Calculated properties

Fe2Mn (space group P-3m1)
functional: PBE
remark: without LO-TO splitting
highest-frequency Γ mode without LO–TO splitting: 308 cm^-1

KI (space group P63/mmc), at 3 GPa
functional: MACE-MPA-0 (machine-learned potential)
remark: without LO-TO splitting
highest-frequency Γ mode without LO–TO splitting: 163 cm^-1
expt.: KI (Fm-3m): highest zone-centre phonon 101 cm⁻¹ (film, far-infrared transmission)

NbTa2K3O9 (space group P4/mmm)
functional: r2SCAN
remark: without LO-TO splitting
highest-frequency Γ mode without LO–TO splitting: 836 cm^-1

Al3As2Sb (space group Imm2), +1.6% uniaxial strain along [100]
functional: PET-MAD-S 1.6+D3(BJ) (machine-learned potential)
remark: without LO-TO splitting
highest-frequency Γ mode without LO–TO splitting: 353 cm^-1